Calculated properties

Task: estimate the r2SCAN result for platinum indium phosphide (Pt5InP) [P4/mmm, #123].
Answer: spectral width of the hyperbolic region 0.00 eV, C*ab 0.0, L* value 81, a* (+ red, − green) 0.00, b* (yellowness/blueness) 0.0 and minimum plasma frequency over polarization directions 3.24 eV

Task: estimate the r2SCAN+rVV10 result for potassium zinc antimonide (KZnSb) [P6_3/mmc, #194].
Answer: formation energy from the elements -0.50 eV per atom

Q: What does r2SCAN+rVV10 give for ZnGaAsS [R3m, #160]?
A: The lattice thermal conductivity κa at room temperature from r2SCAN BTE calculations is 22.78 W m-1 K-1, the r2SCAN lattice thermal conductivity κL in the b direction at room temperature from the phonon Boltzmann equation is 22.78 W m-1 K-1, the lattice thermal conductivity along [001] at room temperature obtained by solving the BTE with r2SCAN force constants is 21.67 W m-1 K-1, the phonon MFP at 50% of cumulative κL at room temperature from the Boltzmann transport equation with r2SCAN is 211.0 nm, the directionally averaged lattice thermal conductivity κl at room temperature for a monoisotopic composition (Peierls–Boltzmann equation, r2SCAN) is 23.06 W m-1 K-1 and the four-phonon contribution to the total scattering rate of heat-carrying phonons at room temperature (BTE, r2SCAN) is 10.4 %.

Task: estimate the AMSET without the carriers' screening of phonons (r2SCAN's bands fitted to HSE06's, with spin-orbit coupling) result for scandium gallium sulfide (ScGaS3) [Cmc2_1, #36].
Answer: μn at 900 K from AMSET 6 cm2/V·s, AMSET-calculated power factor (PF) at 900 K, maximised over electron concentration 9.1 μW/(cm K²), Seebeck coefficient calculated with AMSET at 900 K and an electron concentration of 10¹⁹ cm⁻³ -475 uV/K, maximum n-type thermoelectric figure of merit at 900 K for an assumed κL 0.56, second-best-axis μn at 900 K computed with AMSET 3 cm2/V·s and polar optical phonon scattering rate of electrons in the pure crystal at 900 K 341.9 per ps

Q: What does r2SCANh, of the electrons alone, at long wavelengths give for SrBi2Ta2O9 [I4/mmm]?
A: The birefringence magnitude is 0.094 and the real part of the refractive index is 2.270.
In the lab, SrBi2Ta2O9 (Cmc21) shows a refractive index of 2.25 (film, at 1064 nm).

Task: estimate the r2SCAN result for silver zinc indium telluride (AgZnInTe3) [I-42d, #122].
Answer: atomic volume 32.1 A^3/atom

Q: What does r2SCAN give for barium gallium oxide (BaGa4O7) [C2/c, #15]?
A: The lattice thermal conductivity along the most conductive direction at room temperature (BTE, r2SCAN) is 6.18 W m-1 K-1.

Q: What does r2SCANh give for Bi2Te4O11 [C2/c, #15]?
A: The formation energy from the elements is -1.14 eV per atom.

Q: What does strained cells' levels (r2SCAN, without spin-orbit coupling) give for Ag2ZnSiSe3S [Cm, #8]?
A: The deformation potential Ξ of the conduction band is 5.5 eV.

Task: estimate the r2SCAN result for La3Pd2Sn3 intermetallic [Cmcm, #63].
Answer: calculated energy gap 0.00 eV

Q: What does HSE06 give for Tl2SnAs2Se6 [P-3, #147]?
A: The minimum direct CB1–CB2 splitting near the CBM (HSE06, up to 5 eV) is 1.15 eV and the HSE06 max(⟨me*⟩, ⟨mh*⟩) is 0.747 m_e.

Q: What does r2SCAN give for Ba2LaMn3O7 [Pmmm] (remark: the magnetic order is undecided)?
A: The max. atomic moment is 3.65 μB, the μ_0M_s is 0.00 T, the abs((N_↑ − N_↓)/(N_↑ + N_↓)) at EF is 0.00 % and the E(lowest non-FM order) − E(FM) is -43 meV per magnetic atom.

Q: What does r2SCAN give for H-lanthanum orthoborate [P2_1/m, #11]?
A: The modulus of rigidity is 45 GPa and the modulus of elasticity is 119 GPa.

Task: estimate the phonons at Γ and the response to a field (r2SCAN) result for delafossite CuGaO2 [R-3m].
Answer: zero-frequency dielectric constant ε(0) given to AMSET 9.8 and effective polar-optical-phonon (POP) energy 72 meV

Q: What does PBE0 give for Sr4CaO5 [R-3m] (remark: without LO-TO splitting)?
A: The maximum zone-center phonon frequency (no LO-TO splitting) is 490 1/cm.

Q: What does r2SCAN+U give for Cu2NiSiO5 [C2/m, #12]?
A: The modulus of rigidity is 52 GPa and the modulus of elasticity is 137 GPa.

Q: What does r2SCAN give for rubidium terbium sulfide (RbTbS2) [R-3m, #166]?
A: The atomic volume is 27.6 A^3/atom.
When RbTbS2 (R-3m) is measured, the volume is 27.48 Å³/atom (293 K, diffraction).

Task: estimate the r2SCAN+rVV10 result for the (001) surface plane of mercury zinc telluride (HgZnTe2) [I-42d, #122].
Answer: E_surf 0.39 J m-2

Task: estimate the r2SCAN, from the Fermi surface result for barium niobium sulfide (Ba2NbS4) [I4/mmm, #139].
Answer: average plasma frequency 2.44 eV

Task: estimate the PBEsol result for Co2Ni3 [I4/mmm].
Answer: compression modulus 236 GPa

Task: estimate the PBE0 result for Dy2Pt2O7 pyrochlore (remark: 4f levels left out).
Answer: calculated Eg (direct) 4.44 eV

Task: estimate the r2SCAN+rVV10 result for the (102) surface plane of erbium iron germanide (Er2FeGe4) [Amm2, #38].
Answer: E_surf 1.41 J m-2

Q: What does r2SCAN give for the (331) surface plane of strontium gold antimonide (Sr2AuSb) [Fm-3m, #225]?
A: The E_surf is 0.57 J m-2.

Q: What does r2SCAN, with independent particles give for tantalum cobalt boride (Ta2Co6B) [Fm-3m, #225]?
A: The film k at 193 nm is 2.44 and the film n at 193 nm is 1.50.

Task: estimate the r2SCAN, harmonic result for strontium aluminum germanide (SrAlGe) [P-6m2, #187].
Answer: lowest optical phonon frequency ω_opt(Γ) in r2SCAN (< 0 if imaginary) 56 1/cm, highest zone-centre mode frequency from r²SCAN, neglecting LO–TO splitting 359 1/cm, min. cell-doubling phonon freq. (r2SCAN, imaginary as negative) 17 1/cm and maximum phonon energy ħω_max (r²SCAN) 360 1/cm

Q: What does r2SCAN give for Sc2Ni4Ga3 [R-3m]?
A: The formation energy from the elements is -0.53 eV per atom.

Task: estimate the r2SCAN+rVV10 result for the (010) surface plane of strontium tungsten nitride (SrWN3) [P2_1/c, #14].
Answer: E_surf 0.86 J m-2

Task: estimate the r2SCAN result for Cu8GeS6 [Pmn21].
Answer: net magnetic moment μ 0.00 Bohr magnetons per atom

Q: What does r2SCAN, from the optical spectrum give for Rh13Pt3 intermetallic [Amm2, #38]?
A: The intraband plasma frequency is 7.62 eV.

Task: estimate the r2SCAN result for Ba3ZnAl4 intermetallic [Pmmn, #59].
Answer: spectral width of the hyperbolic region 0.00 eV, C*ab 3, L* value 77, a* (+ red, − green) -2, b* (yellowness/blueness) 2 and minimum plasma frequency over polarization directions 1.02 eV

Task: estimate the r2SCAN+rVV10 result for Zr2(AsO4)2(SO4) [Pc].
Answer: calculated energy gap 5.13 eV

Q: What does r2SCAN give for Pd3Ag4 intermetallic [Immm, #71]?
A: The crystal density is 11.01 g cm⁻³, the energy above the lowest-energy combination of other phases is 5 meV/atom, the energy of cohesion is 3.46 eV per atom and the D(EF) is 0.36 per eV per atom.